DFT results

At the rev-vdW-DF2 level, AgCuIn2 in P4mm, tetragonal shows a cell length a of 3.216 Å, a c-axis lattice parameter of 7.720 Å, a density ρ of 8.341 g/cm^3 and a mean nearest-neighbour (NN) spacing of 2.807 Å. At the DFT (PBEsol) level, Fe3Te3Tl in P63/m, hexagonal (uniaxial strain ∥ [0001]: +1%) shows a cell length a of 9.159 Å, a c-axis lattice parameter of 4.188 Å, a density ρ of 8.239 g/cm^3, a mean nearest-neighbour (NN) spacing of 2.666 Å, a shortest bond length from Tl to its first coordination sphere of 3.391 Å and a longest Tl–neighbour distance in the first coordination sphere of 3.464 Å. Experimentally, unstrained Fe3Te3Tl (P63/m) has a = 9.35, c = 4.223 Å (diffraction). According to DFT (PBE), NbO5Ta in P21/m, monoclinic has a cell length a of 3.950 Å, a unit-cell parameter b of 3.856 Å, a c-axis lattice parameter of 13.07 Å, a density ρ of 5.905 g/cm^3, a mean nearest-neighbour (NN) spacing of 1.888 Å and a β (conventional cell) of 90.06 deg. At the DFT (PBEsol) level, Ba2O6SnZr in Fm-3m, cubic (P = 6 GPa) shows a cell length a of 8.201 Å, a density ρ of 6.991 g/cm^3, a mean nearest-neighbour (NN) spacing of 2.216 Å and a Zr-site bond length averaged over the 6 nearest neighbours of 2.057 Å. At the PBE+D3(BJ) level, WNb3S7Se in P3m1 (+0.5% biaxial strain in the (0001) plane) shows a cell length a of 3.292 Å, a c-axis lattice parameter of 24.09 Å, a density ρ of 5.625 g/cm^3, a mean nearest-neighbour (NN) spacing of 2.463 Å, a shortest bond length from S to its first coordination sphere of 2.436 Å and a longest S–neighbour distance in the first coordination sphere of 2.465 Å. At the DFT (PBE) level, Br3Cl3K2Mo in R3m, rhombohedral (uniaxial strain ∥ [0001]: -1.5%) shows a cell length a of 7.358 Å, a c-axis lattice parameter of 17.49 Å, a density ρ of 3.161 g/cm^3, a mean nearest-neighbour (NN) spacing of 2.710 Å, a shortest bond length from K to its first coordination sphere of 3.572 Å and a longest K–neighbour distance in the first coordination sphere of 3.683 Å. At the DFT (PBE) level, layered perovskite O4RuSr2 in I4/mmm, tetragonal shows a cell length a of 3.883 Å, a c-axis lattice parameter of 12.91 Å, a density ρ of 5.806 g/cm^3, a mean nearest-neighbour (NN) spacing of 2.132 Å, a shortest bond length from Ru to its first coordination sphere of 1.942 Å and a longest Ru–neighbour distance in the first coordination sphere of 2.096 Å. In the lab, it shows a = 3.86, c = 12.729 Å (100 K, diffraction) and a density of 5.911 g/cm³ (K2NiF4 type). At the PBE+D3(BJ) level, HfS3SeTa in P3m1, trigonal (uniaxial strain ∥ [1-100]: -2.25%) shows a cell length a of 3.440 Å, a c-axis lattice parameter of 11.73 Å, a density ρ of 7.284 g/cm^3, a mean nearest-neighbour (NN) spacing of 2.509 Å, a shortest bond length from Hf to its first coordination sphere of 2.504 Å and a longest Hf–neighbour distance in the first coordination sphere of 2.521 Å. At the DFT (PBEsol) level, O2Si in Fddd, orthorhombic (uniaxial strain ∥ [100]: +0.5%) shows a cell length a of 4.762 Å, a unit-cell parameter b of 9.480 Å, a c-axis lattice parameter of 14.76 Å, a density ρ of 2.396 g/cm^3, a mean nearest-neighbour (NN) spacing of 1.617 Å and a shortest bond length from O to its first coordination sphere of 1.611 Å. In the lab, unstrained O2Si (hexagonal quartz-like) shows a density of 2.65 g/cm³. At the DFT (PBE) level, Fe3Ge2SiY3 in P63/mmc, hexagonal shows a cell length a of 4.149 Å and a c-axis lattice parameter of 22.66 Å. At the DFT (PBEsol) level, InGaAl2P4 in R3m (-1.5% uniaxial strain along [0001]) shows a cell length a of 3.945 Å, a c-axis lattice parameter of 76.05 Å, a density ρ of 3.522 g/cm^3, a mean nearest-neighbour (NN) spacing of 2.365 Å, a shortest bond length from Al to its first coordination sphere of 2.336 Å and a longest Al–neighbour distance in the first coordination sphere of 2.389 Å. At the DFT (PBE) level, Si2SrZn2 in Imm2, orthorhombic shows a cell length a of 4.268 Å, a unit-cell parameter b of 4.426 Å, a c-axis lattice parameter of 10.37 Å, a density ρ of 4.656 g/cm^3 and a mean nearest-neighbour (NN) spacing of 2.672 Å.